First-principles data

1. AuSn2Sb2 (space group Aea2): PBE (remark: doubtful: it includes the strain energy of another functional's geometry) ΔE$_f$ 0.08 eV atom⁻¹
2. RuO2 (space group P42/mnm), (100) surface, 8.9 Å film: PBEsol theoretical band-gap energy 0.00 eV; vs experiment: bulk RuO2 (rutile, P42/mnm): band gap = 0 eV (metallic, no gap)
3. AgCuIn$_4$ (space group I422): PBE a-axis length 6.870 Å, cell length c 5.571 Å, theoretical density 7.967 g/cm³, mean nearest-neighbour (NN) spacing 2.887 Å, min. internuclear distance 2.786 Å
4. HZO (space group P2$_1$/m), $\mathrm{Vac_{Zr}}$ (q = 0) center, 24-atom supercell, elemental reference states: PBEsol defect formation enthalpy ΔH$_f$ 16.80 eV
5. TiSnTe$_4$ (space group P3m1), $\mathrm{Al_{Sn}}$ center, site fraction 1/4: SevenNet-l3i5 (machine-learned potential) (remark: doubtful: it includes the strain energy of another functional's geometry) energy of substitution -0.81 eV
6. zinc-blende CdS (space group F-43m), (110) surface, 10.3 Å film: WC theoretical band-gap energy 1.57 eV; vs experiment: bulk CdS (sphalerite, F-43m): band gap = 2.42 eV (298 K)
7. diamond cubic silicon (space group Fd$\bar{3}$m): PBEsol bulk elastic modulus 94 GPa; vs experiment: bulk modulus = 98.8 GPa (isothermal)
8. HfNbCN (space group R3m): PBE mean density of states in a window of roughly ±0.2 eV centred on E$_F$ 0.338 states/eV per atom, ⟨v$_F$⟩ 6.561 10⁵ m/s
9. WMo3Se8 (space group P-6m2), neutral Se vacancy (site 4 of 4), 48-atom cell, from the pure elements: r²SCAN+D3(BJ)-ATM defect formation enthalpy ΔH$_f$ 3.23 eV
10. CuC$_2$N$_2$S$_2$ (space group P$\bar{1}$): PBE+D3(BJ) (remark: not the ground state; doubtful) net spin moment 0.14 μ_B/atom
11. WMoS$_2$Se$_2$ (space group Pm), 2D form, 2-layer-thick film: optB88-vdW theoretical band-gap energy 1.18 eV; vs experiment: WMoS2Se2 (alloy, P63/mmc): optical gap = 1.74 eV (nanostructure, UV-Vis absorbance)
12. D022 vanadium trialuminide(100) slab (space group I4/mmm), 7.5 Å thin film: vdW-DF (remark: doubtful: it includes the strain energy of another functional's geometry) surface energy 1.81 J m-2
13. CdZnSeTe(11$\bar{2}$0) slab (space group R3m), 6.6 Å thin film: HSE06@PBE E$_{vac}$ − E$_{VBM}$ 5.99 eV
14. Mo6AlPt (space group Pm-3): PET-OMat-S (machine-learned potential) Hill shear modulus 88.82 GPa, E$_{Hill}$ 234.7 GPa, highest Γ-point phonon frequency of the simulation cell 333.2 cm⁻¹, mixing energy relative to Mo$_3$Al and Mo$_3$Pt in the Pm$\bar{3}$n structure -36.24 meV/atom, Hill-averaged Poisson ratio 0.321, longitudinal wave velocity of the polycrystalline aggregate 5.622 km s⁻¹
15. CdIn2Se2S2 (space group C2): PBEsol orientationally averaged effective hole mass (harmonic average) 0.276 mₑ, mixing energy relative to CdIn$_2$Se$_4$ and CdIn$_2$S$_4$ in the I$\bar{4}$ structure 2.141 meV/atom
16. Si$_2$Ge$_2$H, 2D form, H → Br in the outermost H layer: PBE E$_{vac}$ − E$_{VBM}$ 5.35 eV